First-principles data

Ge1 Ni1 Si1 (space group Pmn21) was studied in DFT-r2SCAN, where its softest optical mode frequency at q = 0 (negative if unstable) equals 62.09 cm⁻¹. Within DFT-r2SCAN, magnesite (magnesium carbonate) (space group R-3c) (-3% [1-100] uniaxial strain) is found to have a calculated smallest valence-to-conduction band gap at the same k-point of 6.249 eV. Al1 K1 S2 (space group C2/c) was studied in DFT-r2SCAN, where its CBM effective mass equals 0.35 m0. Zn4TeS3 (space group Pm) was studied in DD-r2SCANH (remark: doubtful: the cells may differ in a second way, such as a distortion that only some of them made, so their differences needn't come from the stated change), where its calculated smallest valence-to-conduction band gap at the same k-point equals 2.504 eV. Ba1 Cu1 Ir1 Ni1 (space group R3m) ((0001) biaxial strain, ε = +0.8%) was studied in DFT-r2SCAN, where its cell length a equals 4.270 Å, its lattice parameter c equals 16.15 Å, its ρ equals 8.825 g/cm3, its average nearest-neighbor distance equals 2.590 Å, its minimum first-shell distance around Ni equals 2.471 Å and its maximum first-shell bond length around nickel equals 2.520 Å. Within MS-PBEl, As6 Ga5 In1 (space group R3) is found to have a calculated bandgap of 0.3 eV. Within DFT-HSE06, Si3 Te4 (space group R-3m) (using the Ge3Te4 cell parameters) (remark: doubtful) is found to have a D(E) averaged from about 0.2 eV below to about 0.2 eV above EF of 0.453 states/eV per atom. Within PET-OMat-S (machine-learned potential), BaSnTe (space group P-6m2) is found to have an elastic stiffness c44 of 10.37 GPa, an isotropic Poisson ratio (VRH) of 0.370, an aggregate compressional wave velocity VP of 2.575 km/s, a S-wave velocity of the polycrystalline material of 1.169 km/s and a Debye temperature ΘD from the average sound velocity of 117.9 K. Within LDA (VWN), Ga2 Ni1 Rh3 (space group P-3m1) (shear strain of +2.25% between the [0001] and [11-20] directions) is found to have a total magnetic moment per atom of 0.0 μ_B/atom. Within DFT-PBEsol, C2 Sc3 (space group R-3c) is found to have a S-wave velocity of the polycrystalline material of 4.301 km/s and a Debye temperature ΘD from the average sound velocity of 581.0 K. C1 Sn3 (space group P63mc) was studied in DFT-r2SCAN, where its enthalpy of formation equals 0.6 eV/atom. Cu4 S4 Zr1 (space group I-42m) ((110) biaxial strain, ε = -0.8%) was studied in DFT-HSE06, where its calculated smallest valence-to-conduction band gap at the same k-point equals 2.914 eV. Within PET-OMat-S (machine-learned potential), Au2 Ba3 P3 Pt1 (space group R32) is found to have a softest optical mode frequency at q = 0 (negative if unstable) of 50.99 cm⁻¹. Within BEEF-vdW, MgS (space group P42/mnm) (remark: without LO-TO splitting) is found to have a highest-frequency Γ mode without LO–TO splitting of 353 cm⁻¹. When MgS (Fm-3m) is measured, the highest zone-centre phonon is 240 cm⁻¹ (infrared spectroscopy). Within DFT-HSE06, In1 Lu1 Se2 (space group R3m) (+1% biaxial strain in (0001), no Poisson relaxation) is found to have a softest optical mode frequency at q = 0 (negative if unstable) of 37.02 cm⁻¹. Within MS1, geikielite (MgTiO3) (space group R-3) (-1.5% uniaxial strain along [0001]) is found to have a calculated smallest valence-to-conduction band gap at the same k-point of 4.040 eV. As measured, unstrained MgTiO3 (R-3) has a band gap of 3.7 eV (298 K).